Computed values

| crystal | symmetry | case | method | result | measured |
|---|---|---|---|---|---|
| monoclinic ordered BCl0.5Br2.5 | Pm | external pressure of 4 GPa | HSE06+D3 | calculated minimum direct energy gap 4.732 eV | - |
| rhombohedral In2Al5As4P3 | R3m | (0001) biaxial strain, ε_∥ = +1%, ε_⊥ = 0 | PBE0+SOC | calculated minimum direct energy gap 2.390 eV | - |
| orthorhombic ordered AlP0.5As0.25Sb0.25 | Amm2 | +1.5% equibiaxial strain in (001) | vdW-DF-cx | calculated minimum direct energy gap 0.652 eV | - |
| rhombohedral Al6TeO12 | R-3 | - | PBEsol+SOC | calculated minimum direct energy gap 3.452 eV | - |
| triclinic ordered ZnSn0.75Ge0.25N2 | P1 | external pressure of 10 GPa | r²SCAN | calculated minimum direct energy gap 1.036 eV | - |
| trigonal MgZn5S4Se2 | P3m1 | -2% equibiaxial strain in (0001) | DD-PBE0 | calculated minimum direct energy gap 2.951 eV | - |
| rhombohedral SrLa2SnO6 | R3 | lattice fixed to that of CaLa2SnO6 | DD-r2SCANH | calculated minimum direct energy gap 7.105 eV | - |
| B3 AlAs | - | under +1.2% shear between [001] and [110] | DSH | calculated minimum direct energy gap 2.944 eV | unstrained AlAs (zinc blende, F-43m): smallest direct gap = 2.9 eV (photoresponse of surface barrier contact) |
| monoclinic ordered Rb0.25K0.5Na0.25Br | P2/m | (001) biaxial strain, ε_∥ = +3%, ε_⊥ = 0 | rev-vdW-DF2 | calculated minimum direct energy gap 3.757 eV | - |
| cubic ordered Cd0.75Zn0.25S | P-43m | external pressure of 3 GPa | HSE06 | calculated minimum direct energy gap 2.289 eV | - |
| α-SnSe | Pnma | - | r2SCANh | calculated minimum direct energy gap 1.556 eV | smallest direct gap = 1.07 eV (orthorhombic (GeS-type, Pnma), single crystal, 20 K, photoreflectance) |
| AgGa3As2Se2 | P-4m2 | +2.4% biaxial strain in the (110) plane | HSE06 | calculated minimum direct energy gap 0.740 eV; E_strained − E_unstrained 7.253 meV atom⁻¹; mean in-plane stress (negative in compression) 1.962 GPa | - |
| YRhTe | F-43m | - | OFR2 | calculated minimum direct energy gap 0.519 eV | - |
| triclinic C2BrNO | P-1 | - | TASK | calculated minimum direct energy gap 3.951 eV | - |
| orthorhombic SnO | Pca2_1 | external pressure of 6 GPa | r2SCAN+rVV10 | calculated minimum direct energy gap 1.738 eV | SnO (P4/nmm) at ambient pressure: smallest direct gap = 2.5 eV |
| rhombohedral Pb4MgS5 | R-3m | - | HSE06 | calculated minimum direct energy gap 1.069 eV | - |